Crystal & Symmetry & Case & Method & Remark & Highest phonon wavenumber at q = 0 (without LO–TO splitting) [cm⁻¹] & measured \\
\hline
intermetallic AuRh & P-6m2 & in the IrRh lattice & HISS & without LO-TO splitting & 283 & - \\
B2 TiRu & - & - & PBEsol & without LO-TO splitting & 229 & - \\
Zn5S3Te2 & I-4m2 & - & Stillinger-Weber (force field) & without LO-TO splitting & 445 & - \\
Sb$_{2}$Se$_{2}$Te & R-3m & [11-20]–[0001] shear strain: +3% & LDA & without LO-TO splitting & 192 & - \\
gold iron iodide (AuFeI$_{4}$) & I-4 & - & AM05 & not the ground state; without LO-TO splitting & 238 & - \\
calcium tantalum niobium nitride (Ca$_{4}$TaNbN$_{6}$) & C2 & - & PBEsol & without LO-TO splitting & 645 & - \\
cesium silver rhodium chloride (Cs$_{2}$AgRhCl$_{6}$) & P-3m1 & (10-10) in-plane biaxial strain of -2% & PBEsol & without LO-TO splitting & 313 & - \\
Ga & Cmcm & at 6 GPa & HSE06 & without LO-TO splitting & 221 & Ga (Cmce) at ambient pressure: highest zone-centre phonon = 246 cm⁻¹ (Raman scattering) \\
In4PAsSb2 & Amm2 & - & PBEsol & without LO-TO splitting & 279 & - \\
Cd$_{5}$Se$_{3}$Te$_{2}$ & Imm2 & (010) in-plane biaxial strain of +0.8% & PET-OMAD-S+D3(BJ) (machine-learned potential) & without LO-TO splitting & 196 & - \\
Cu2TiSTe2 & C2/m & - & PET-OMat-S (machine-learned potential) & without LO-TO splitting & 309 & - \\
intermetallic TaW$_{5}$ & Cmmm & - & HISS & without LO-TO splitting & 239 & - \\
intermetallic Sc$_{4}$HfTiIn$_{6}$ & I4/mmm & - & r²SCAN & without LO-TO splitting & 248 & - \\
LiAg3HfSe4 & P-43m & - & PBEsol & without LO-TO splitting & 229 & - \\
Ge$_{2}$SiN$_{4}$ & Imma & (001) in-plane biaxial strain of -1.5% & r²SCAN & without LO-TO splitting & 925 & - \\
cadmium zinc sulfide (CdZn$_{3}$S$_{4}$) & Amm2 & - & PBEsol & without LO-TO splitting & 331 & - \\
cubic diamond (C) & - & +1.2% axial strain in the [111] direction & PBEsol & without LO-TO splitting & 1303 & unstrained C (diamond, Fd-3m): highest zone-centre phonon = 1332 cm⁻¹ (single crystal, Raman) \\
GeSiC$_{2}$ & P-6m2 & -1% axial strain in the [11-20] direction & GFN1-xTB (tight binding) & without LO-TO splitting & 897 & - \\
sodium rubidium thallium iodide (NaRb$_{2}$TlI$_{6}$) & R-3 & - & SevenNet-0 (machine-learned potential) & without LO-TO splitting & 105 & - \\
Cu2GaBTe4 & I-4 & +0.5% uniaxial strain along [100] & PBEsol & without LO-TO splitting & 491 & - \\
titanium hafnium antimonide (Ti$_{5}$HfSb$_{2}$) & P-4m2 & - & PBEsol & without LO-TO splitting & 294 & - \\
Mn3Pt2 & P4/mmm & - & PET-OMat-S (machine-learned potential) & not the ground state; without LO-TO splitting & 255 & - \\
InAgSSe & R-3m & - & r²SCAN & without LO-TO splitting & 268 & - \\
Hg$_{2}$ZnSeTe$_{2}$ & Imm2 & -3.6% axial strain in the [100] direction & PBEsol & without LO-TO splitting & 187 & - \\